DFT (r2SCAN) gives HfO₇Si₂V (C2, #5) (under 1.5 GPa) a volume per atom of 12 Å3/atom.

DFT (r2SCAN) gives CGeSiSn (P4̄m2, #115) (remark: without LO-TO splitting) a highest-frequency Γ mode without LO–TO splitting of 559 cm-1.

SevenNet-0+D3(BJ) (machine-learned potential) gives As₂Cl₂O₆Ti (P3̄, #147) a Voigt–Reuss–Hill shear modulus of 12.55 GPa, a Hill Young's modulus E_H of 28.62 GPa, an elastic stiffness c11 of 51.27 GPa, an elastic stiffness c12 of 1.12 GPa, an elastic stiffness c13 of 5.03 GPa and an elastic stiffness c33 of 13.66 GPa.

SevenNet-0 (machine-learned potential) predicts that AgF₆Rb₂Rh (Fm3̄m, #225) has a volume per atom of 17 Å3/atom.

hybrid DFT (HSE06) gives BaCu₂ (Fd3̄m, #227) (keeping the BaPd₂ lattice) a calculated energy band gap of 0.0 eV.

DFT (r2SCAN) predicts that P₂ScTi (R3̄m, #166) (under 15 GPa) has a (V − V_0)/V_0 of -9.669 %.

HSE12s predicts that MnPt₂Ti (I4/mmm, #139) has a calculated energy band gap of 0.0 eV.

PET-MAD-S 1.6 (machine-learned potential) predicts that CdS₄Te₂Zn₅ (P3m1, #156) has a Voigt–Reuss–Hill shear modulus of 25.32 GPa, a Hill Young's modulus E_H of 66.63 GPa, an elastic stiffness c11 of 95.31 GPa, an elastic stiffness c12 of 42.97 GPa, an elastic stiffness c13 of 36.44 GPa and an elastic stiffness c33 of 121.7 GPa.

hybrid DFT (HSE06) gives BiTiZn (I4/mmm, #139) (remark: without LO-TO splitting) a highest-frequency Γ mode without LO–TO splitting of 273 cm-1.

DFT (LDA) gives AcO₆ScTe (P312, #149) (+2% [0001] uniaxial strain) a calculated energy band gap of 3.0 eV.

HISS gives Ti₂WZr (P4/mmm, #123) a near-Fermi-level density of states (DOS, window half-width ≈ 0.2 eV) of 1.189 states/eV per atom and an average band velocity magnitude at E_F of 3.410 10⁵ m/s.

hybrid DFT (HSE06) gives HfO₆PbSc₂ (R3, #146) a calculated energy band gap of 4.3 eV.

DFT (PBEsol) gives AgCuIn₂S₄ (I4̄2m, #121) (remark: doubtful) a lattice thermal conductivity κ_L along c at 300 K of 3.261 W/(m·K).

Experimentally, unstrained C (Fd-3m) has a volume of 5.67 Å³/atom (293 K, diffraction). DFT (LDA) gives C (Fd-3m) (-3% biaxial strain in the (110) plane) a volume per atom of 5 Å3/atom.

DFT (LDA) gives ordered Hf₀.₂₅Ti₀.₇₅S₂ (R3̄m, #166) (remark: doubtful: the cell and its end members may not have kept one structure) an excess enthalpy over a mechanical mixture of Fd3̄m TiS₂ and Fd3̄m HfS₂ of 9.591 meV per atom.

r2SCAN+SOC gives Sc3Pd2Ni (P4/mmm) (-3% uniaxial strain along [110]) (remark: doubtful) a strain energy of 5.491 meV per atom.